| Compound | Symmetry | Case | Method | Remark | Total magnetic moment per atom [μB/atom] | lab value |
|---|---|---|---|---|---|---|
| Sc2AlRuO6 | R3 | - | DFT-PBE | - | 0.10 | - |
| L12-ordered Fe3Au | - | - | WC | - | 2.02 | - |
| FeCo2Si | Fm-3m | +1% biaxial strain in the (001) plane | PW91 | - | 1.29 | unstrained FeCo2Si (Fm-3m): saturation moment per atom = 1.45 μB (polycrystal, 4.2 K, SQUID magnetometry) |
| GdCo3B2 | P6/mmm | +1.5% uniaxial strain parallel to [0001] | DFT-PBEsol | - | 1.15 | unstrained GdCo3B2 (P6/mmm): saturation moment per atom = 1.15 μB |
| rhombohedral BiFeO3 | R3c | - | DFT-r2SCAN | not the ground state | 1.00 | BiFeO3 (perovskite): saturation moment per atom = 0.01 μB (in a saturating field, 5 K, weak ferromagnetism of canted antiferromagnet, epitaxial film, SQUID magnetometry) |
| Pb2FeNbO6 | P4/mmm | +2% uniaxial strain along [001] | DFT-PBE | not the ground state | 0.41 | - |
| LiInCo2O4 | C2/m | - | RPBE | - | 0.75 | - |
| CoAgMgSb | Pmn2_1 | - | DFT-PBEsol | - | 0.00 | - |
| SrZnVO4 | I4mm | - | DFT-HSE06 | - | 0.14 | - |
| Ca2TiMnO6 | Fm-3m | - | PBE+U | not the ground state | 0.30 | - |
| FeTe | - | nanosheet | DFT-PBEsol | - | 0.92 | - |
| FePtMn | Imm2 | - | PBE+rVV10L | not the ground state | 2.27 | - |
| Cr2CoB2 | Pnma | - | DFT-PBE | - | 0.00 | - |
| EuTiSi2O7 | Cmcm | - | PBE+U | - | 0.64 | - |
| Fe3Co4Ni5 | P2/m | +3% shear, axes [001] and [010] | DFT-PBEsol | - | 1.43 | - |
| CoAgIr | Imm2 | - | DFT-PBEsol | - | 0.69 | - |
| Ni3Zn | Pm-3m | - | DFT (LDA) | - | 0.31 | - |
| FeRe2CSn | P4/mmm | - | DFT-PBE | not the ground state; doubtful | 0.27 | - |
| Fe3Co2Pt | Cmmm | - | revPBE | - | 2.05 | - |
| Co2Fe2Ni | I4mm | - | DFT-PBE | - | 1.79 | - |
| Rb4AgFeF8 | C2/m | - | DFT-PBEsol | not the ground state; doubtful: the k-mesh, or the interpolation on it, may be too coarse | 0.32 | - |
| Fe3Co3PtNi5 | Pm | - | DFT (LDA) | - | 1.34 | - |
| Fe2Ni4GeSi | P4/mmm | +2% isotropic strain within the (001) plane | DFT-r2SCAN | - | 0.90 | - |
| Co2SiO4 | Fd-3m | at 4 GPa | DFT-PBE | - | 0.86 | - |
| Lu5Co19B2C4 | P6/mmm | - | DFT-PBE | - | 0.39 | - |
| KCrO2F | P2_1/m | - | PBE+U | - | 0.40 | - |
| PtMnSb | I-4m2 | - | AM05 | not the ground state | 0.00 | PtMnSb (half-Heusler, MgAgAs-type C1b, F-43m): saturation moment per atom = 1.373 μB (single crystal, 2 K, SQUID-VSM magnetometry) |
| KTlCr2F6 | Fm-3m | +3% isotropic strain within the (001) plane | DFT-r2SCAN | - | 0.80 | - |
| SrNi3Pb4O12 | R3 | - | DFT-r2SCAN | - | 0.30 | - |
| Ca4Ni3C5 | C2/m | - | DFT-PBE | - | 0.00 | - |
| Sr2MnAl3O8 | P2_1 | - | DFT-r2SCAN | - | 0.29 | - |
| Mo4AlS8 | F-43m | - | DFT-PBE | - | 0.04 | - |